* orthorhombic Li2MnGeO4 (Pmn21, No. 31): r²SCAN+U site magnetic moment (max.) 4.07 μB, volume magnetization μ0M 0.00 T, magnetic energy difference ΔE = E_other − EFM (lowest-energy other order) -4 meV per magnetic atom
* BaYCuO3 (P63/mmc): DFT-r2SCAN theoretical density 5.54 g/cm³, energy above the convex hull of competing phases 253 meV atom⁻¹, cohesive energy 5.56 eV/atom
* rhombohedral AgCuFeCrO4 (R3m, No. 160): r²SCAN+U theoretical density 6.08 g/cm³, energy above the convex hull of competing phases 32 meV atom⁻¹
* cubic ZrRh4Ir (F-43m, No. 216): DFT-r2SCAN enthalpy of formation -0.17 eV/atom
* chalcopyrite CuAlSe2: DFT-r2SCAN G-modulus 32 GPa, elastic modulus (E) 83 GPa
* Pd5Hg8Te2 (P-4m2): r²SCAN+rVV10 enthalpy of formation -0.19 eV/atom
* orthorhombic ScVMoO7 (Pnma, No. 62): r²SCAN+rVV10 enthalpy of formation -2.69 eV/atom
* Fe2TiSi (Fm-3m): mBJ theoretical Eg (mBJ) 0.98 eV [observed: Fe2TiSi (full Heusler L2_1, Fm-3m): band gap 0.4 eV (film, 300 K, optical absorption)]
* Li3ScF6 (P-3c1): r²SCAN0 theoretical energy band gap 10.70 eV
* InAlNbSe5 (C2): r²SCAN+rVV10 enthalpy of formation -0.86 eV/atom
* monoclinic CoSn2O2F3 (Pc, No. 7): r²SCAN+U+rVV10 volume per atom 14.3 A^3/atom
* tetragonal LiPd2Al (I4/mmm, No. 139): DFT-r2SCAN enthalpy of formation -0.81 eV/atom